Calculated properties

1. Tl3FeO6 in Cmc21: r²SCAN cell volume per atom 13.7 Å3/atom
2. InIrRhTi in F-43m: r²SCAN cell volume per atom 15.7 Å3/atom
3. P2PdSr in Cmcm: r²SCAN cell volume per atom 19.7 Å3/atom
4. Ag2SnSr2 in C2/c: r²SCAN cell volume per atom 27.8 Å3/atom
5. HfP2Sc2 in P4/mbm: r²SCAN cell volume per atom 17.9 Å3/atom
6. CrUSe3 in Pnma: r²SCAN cell volume per atom 22.7 Å3/atom
7. B2FeRh3Ru2Ti2 in Pbam: r²SCAN cell volume per atom 12.5 Å3/atom
8. As2CaNi2 in P-3m1: r²SCAN cell volume per atom 17.9 Å3/atom
9. B4Ta3Ti3 in Amm2: r²SCAN cell volume per atom 12.1 Å3/atom
10. CuHfKSTe2 in Cmcm: r2SCAN+rVV10 cell volume per atom 25.5 Å3/atom
11. C30H24Mo4N6Ni2O14 in P-1: r2SCAN+rVV10 cell volume per atom 10.4 Å3/atom
12. AlIrRhZn in F-43m: r²SCAN cell volume per atom 13.3 Å3/atom
13. RhS4V2 in C2/m: r²SCAN cell volume per atom 16.0 Å3/atom
14. Br5Cs2LiPb in Cmc2_1: r2SCAN+rVV10 cell volume per atom 36.6 Å3/atom
15. Y2MgSn2 in Immm: r²SCAN cell volume per atom 26.6 Å3/atom
16. CoRhSe4Ti in Cm: r²SCAN cell volume per atom 18.7 Å3/atom
17. Cs4O17Pu3Si4 in C2/m: r²SCAN cell volume per atom 17.5 Å3/atom
18. B2Ni3V2 in Cmmm: r²SCAN cell volume per atom 9.6 Å3/atom
19. CuO4S in P2_1/m: r2SCAN+rVV10 cell volume per atom 12.2 Å3/atom [experiment: CuO4S (Pnma): volume 11.27 Å³/atom (100 K, diffraction)]
20. NH4HCO3 in Pccn: r2SCAN+rVV10 cell volume per atom 8.0 Å3/atom [experiment: volume 8.49 Å³/atom (diffraction)]
21. TaMo2Fe9 in R-3m: r²SCAN cell volume per atom 13.0 Å3/atom
22. La4O4Te3 in Amm2: r²SCAN cell volume per atom 23.5 Å3/atom
23. AgAlCa in P-62m: r²SCAN cell volume per atom 22.1 Å3/atom
24. O12Te3Tl2U in R-3m: r²SCAN cell volume per atom 16.3 Å3/atom